Calculated properties

GeO2 in C2/m, (001) surface, 6.0 Å film / SOGGA / theoretical minimum direct energy gap 3.031 eV [measured: bulk GeO2 (rutile, P42/mnm): band gap = 4.68 eV]
triclinic In6HgTe4 in P-1, (1 1 0) facet, 4.0 Å thick layer / r2SCAN / theoretical minimum direct energy gap 1.109 eV
orthorhombic SnZrS3 in Pnma, (0 1 0) facet, 7.4 Å thick layer / HSE06 / theoretical minimum direct energy gap 2.383 eV [measured: bulk SnZrS3 (Pnma): band gap = 1.16 eV (powder, optical measurement)]
alpha-cristobalite beryllium difluoride in P4_12_12, (0 0 1) facet, 9.9 Å thick layer / LDA / theoretical minimum direct energy gap 6.657 eV